First-principles data

Zr2Os3Ir (P63/mmc), species: O2 by r2SCAN -> −ΔE_rxn for O2 uptake 9.95 eV per molecule, relative mass taken up as O2 in the first step 3.4 %
tetragonal SrAcH5 (I41md) by r2SCAN -> formation energy from the elements -0.66 eV atom⁻¹
tetragonal ZrCu4Al8 (I4/mmm) by BEEF-vdW -> mass per unit volume 4.80 g/cm3, DOS at the Fermi level 0.35 per eV per atom
tetragonal SrRh2P2 (I4/mmm), (105)-oriented surface by PBE -> γ_surf 0.76 J/m^2
Pb2MgWO6 (Fm-3m) by r2SCAN+rVV10 -> magnetic moment per atom 0.00 μB per atom
cubic SrNi2 (Fd-3m), (111)-oriented surface, another termination, nonmagnetic calculation by PBE -> γ_surf 0.76 J/m^2
orthorhombic Cd4BeTe5 (Imm2) by r2SCAN -> calculated E_gap 1.43 eV
tetragonal LaRh4In4 (P4/nmm) by r2SCAN -> formation energy from the elements -0.60 eV atom⁻¹
tetragonal Na2Tl2OBr2 (I4/mmm), (001)-oriented surface by rev-vdW-DF2 -> γ_surf 0.09 J/m^2
hexagonal Mg6In2Sn (P-62m) by r2SCAN -> cell volume per atom 22.7 Å^3/atom
CuI, doped with 10^20.7 cm⁻³ Li and 10^19.5 cm⁻³ Ag, grown at 350 °C with anion share 1 by VASP (PBEsol with hybrid band edges) -> log₁₀ of the free-hole density nh in cm⁻³ 19.51, acceptor ionization energy 0.150 eV, log₁₀ of the concentration of compensating charges in cm⁻³ 17.95, log₁₀ solid solubility (cm⁻³) 21.44, dopant supersaturation -0.0912 eV
half-Heusler MgCuBi by PBE -> mass per unit volume 7.39 g/cm3, formation energy with respect to competing phases 8 meV/atom, cohesive energy (E_coh) 2.64 eV atom⁻¹, DOS at the Fermi level 0.20 per eV per atom
rhombohedral LiLuO2 (R-3m) by r2SCAN -> magnetic moment per atom 0.00 μB per atom
tetragonal LuBe2B2C (I4/mmm), (112)-oriented surface by r2SCAN -> γ_surf 1.10 J/m^2
hexagonal KZnSb (P-6m2) by r2SCAN+rVV10 -> cell volume per atom 30.8 Å^3/atom [expt.: KZnSb (P63/mmc): volume 31.24 Å³/atom (diffraction)]
BaGePoO6 (P312) by HSE06 -> calculated E_gap 3.12 eV